cubic GaMn3 [Fm-3m, cubic], +1.5% uniaxial strain along [110] | DFT (PBEsol) | D_calc: 8.375 g/cm³ | average distance from each atom to its closest neighbor: 2.470 Å | minimum distance from Mn to its nearest neighbors: 2.470 Å | first-shell Mn bond distance (max.): 2.475 Å | average transverse strain: -0.595 %; vs expt.: unstrained GaMn3 (tetragonal, I4/mmm): density = 7184 kg/m³ (300 K, from X-ray cell)
ZrTiSrBaO6 [F-43m, cubic] | DFT (PBEsol) | electron effective mass m*: 0.58 m₀
HfTi3Si8 [Amm2] | PET-OMat-S (machine-learned potential) | lowest optical phonon frequency at Γ (imaginary shown as negative): 144.9 cm⁻¹
trigonal tellurium [P3_121, trigonal] | DFT-LDA | average volume per atom: 32.1 Å³/atom; vs expt.: volume = 33.94 Å³/atom (diffraction)
SnHf2SiO8 [I-4m2, tetragonal] | DFT (PBEsol) | formation energy from the elements: -2.78 eV atom⁻¹
YPtMg [P-62m] | PET-OMat-S (machine-learned potential) (remark: without LO-TO splitting) | top zone-centre optical mode: 287 cm⁻¹
TiNbMoN3 [Imm2] | DFT (PBE) | average volume per atom: 10.2 Å³/atom
Ti3CN2 [C2/m, monoclinic], -2% biaxial strain in the (001) plane | DFT (PBEsol) | density of electronic states g(E) within roughly 0.4 eV on either side of the Fermi level: 0.335 states/eV per atom | elastic strain energy: 15.02 meV atom⁻¹ | ⟨σ_∥⟩ (tension positive): -12.87 GPa
O3-type sodium chromite | DFT (PBEsol) (remark: not the ground state) | formation energy from the elements: -1.91 eV atom⁻¹; vs expt.: formation enthalpy = -875.3 kJ/mol (298 K)
In5Ni6Pd [Imm2, orthorhombic], +2% biaxial strain in the (001) plane, other dimensions held | DFT (PBEsol) | average distance from each atom to its closest neighbor: 2.584 Å | minimum distance from Ni to its nearest neighbors: 2.558 Å | first-shell Ni bond distance (max.): 2.743 Å
Cu3Au-type Cu3Pd, -1% biaxial strain in the (001) plane | DFT (PBEsol) | D_calc: 10.16 g/cm³ | average distance from each atom to its closest neighbor: 2.559 Å | minimum distance from Pd to its nearest neighbors: 2.559 Å | first-shell Pd bond distance (max.): 2.590 Å | out-of-plane strain ε_⊥ for the (001) orientation: 1.347 %
SnAl2BaO6 [P4/mmm, tetragonal], at 4 GPa | DFT (PBEsol) | volume change: -2.168 %
WMoO6 [P4mm], -1% biaxial strain in the (001) plane | SCAN | calculated direct band gap: 0.504 eV
GaN (gallium(III) nitride) [P-6m2, hexagonal] | GFN1-xTB (tight binding) | average volume per atom: 11.7 Å³/atom; vs expt.: GaN (P63mc): volume = 11.52 Å³/atom (diffraction)
ordered Sn1.5Ge1.5N4 [C2, monoclinic], -0.5% uniaxial strain along [100] | GLLB-SC (remark: doubtful) | reciprocal of the direction-averaged inverse hole effective mass: 1.720 m₀
ZrHfSe3Te [P3m1, trigonal], +1% biaxial strain in the (0001) plane | r2SCAN+D3(BJ) | average volume per atom: 27.0 Å³/atom